DFT results

- Ca3MgMo4O16 (C2), +1.5% shear strain between [001] and [010]: r2SCAN (remark: doubtful) conduction-band effective mass 5.12 m_e
- YCrO3 (Pnma): PBEsol (remark: not the ground state; doubtful: the result may have an error that comes from the set-up or the analysis) conduction-band effective mass 1.29 m_e
- CN6O (#62): HSE06+D3(BJ) absorption edge at α = 10 μm⁻¹ 4.962 eV, reflectivity at 589 nm 9.351 %, optical constant n at 589 nm 1.881, extinction coefficient k at 589 nm 0.000, optical constant n at 193 nm 0.892, extinction coefficient k at 193 nm 0.433
- Co2AgCu (Pmma): HSEsol (remark: doubtful: the cells may be in different spin or electronic states, so their differences needn't come from the stated change) density of states within about 0.4 eV of the Fermi energy 0.397 states/eV per atom, spin polarization P close to the Fermi level -42.06 %, largest local spin magnetic moment μ_spin 2.045 μB
- LuBiC3N6 (R3): mTASK median photon energy hν for optical transitions 7.239 eV
- Li7Cu (C2/m): r2SCAN density of states within about 0.2 eV of the Fermi energy 0.395 states/eV per atom, energy relative to the Cmmm phase 1.18 meV atom⁻¹
- calcium acetylide (CaC2) (#2): PET-OMAD-S (machine-learned potential) (remark: without LO-TO splitting) top zone-centre optical mode 1858 cm⁻¹; vs lab value: CaC2 (I4/mmm): highest zone-centre phonon 1858 cm⁻¹ (Raman)
- MgSc2GeO5 (#156): HSE06 absorption edge at α = 10 μm⁻¹ 3.609 eV, reflectivity at 589 nm 15.09 %, optical constant n at 589 nm 2.270, extinction coefficient k at 589 nm 0.000, optical constant n at 193 nm 2.694, extinction coefficient k at 193 nm 1.146
- Co7Ge3Si (P-6m2): HSE06 magnetization M 0.9 μB per atom
- Y3PtAg2 (P4/mmm): HSEsol density of states within about 0.2 eV of the Fermi energy 0.552 states/eV per atom
- Zr2HfN (#65): LDA (remark: doubtful: it includes the strain energy of another functional's geometry) formation enthalpy -1.1 eV atom⁻¹
- GaKBr6 (#1), same cell size and shape as RbGaBr6: PBEsol elastic-constant Debye temperature TD 70.55 K
- Al2GaB2As5 (#160): PBEsol computed bandgap energy 0.3 eV
- CrCuSrS3 (#11), udud magnetic order: PBEsol magnetization M 0.0 μB per atom
- ordered Mg0.5Zn0.5In (#166), same cell size and shape as AgZnIn2: PBEsol (remark: doubtful: the k-mesh, or the interpolation on it, may be too coarse) density of states within about 0.2 eV of the Fermi energy 0.306 states/eV per atom
- Ni4Rh5Cu (P4/mmm): PBEsol compression modulus 254 GPa
- Au6MnTi (#12): HSE06 magnetization M 0.7 μB per atom
- Al4Ru5Ti (#123): LAK density of states within about 0.2 eV of the Fermi energy 0.678 states/eV per atom
- Sn6AuPd (#148): r2SCAN density of states within about 0.2 eV of the Fermi energy 0.405 states/eV per atom
- FeTlF6 (#148): LDA largest local spin magnetic moment μ_spin 4.055 μB
- Ag2ZnSiS4 (Pc), at 1.5 GPa: r2SCAN hole conductivity effective mass (directional harmonic mean) 0.876 m_e
- C10H8As3O6V (C2): HISS computed bandgap energy 2.7 eV
- ReMoTiS6 (#156), same cell size and shape as TiMoReSe6: HSE06 (remark: doubtful) magnetization M 0.0 μB per atom
- PdRhMg4Ge2 (#187): PBEsol+DMFT maximum long-time d-shell magnetic moment in the paramagnetic phase 0.024 μB, largest instantaneous d-electron local moment 1.055 μB, mass enhancement factor 1.019
- SnRh6Mo (#123), (001) in-plane biaxial strain of -2%: MGGAC computed bandgap energy 0.0 eV
- FeRb2F5 (#123), uniaxially strained by +1.5% along [001]: PBEsol (remark: doubtful: the result may have an error that comes from the set-up or the analysis) largest local spin magnetic moment μ_spin 3.823 μB; vs lab value: unstrained FeRb2F5 (Pnma): ordered moment 3.5 μB (for Fe, 0 K, neutron diffraction)
- copper(II) carbodiimide (CuCN2) (#166): PET-OMAD-S (machine-learned potential) compression modulus 119 GPa
- InGaSe3 (P63/mmc), on the lattice of InGaS3: r2SCAN computed bandgap energy 0.0 eV
- Sn2MgPbSeS3 (#8): LDA (remark: doubtful) conduction-band effective mass 0.29 m_e
- Co8Nb3Ti (#156): r2SCAN (remark: doubtful) density of states within about 0.4 eV of the Fermi energy 1.284 states/eV per atom, spin polarization P close to the Fermi level -17.79 %, largest local spin magnetic moment μ_spin 1.500 μB
- Al5Ni2Co2Ir (#160): PET-OMat-S (machine-learned potential) formation enthalpy -0.7 eV atom⁻¹
- Cu3Cr (#59), (001) in-plane biaxial strain of +1%: PET-OMat-S (machine-learned potential) volume per atom 13 Å^3/atom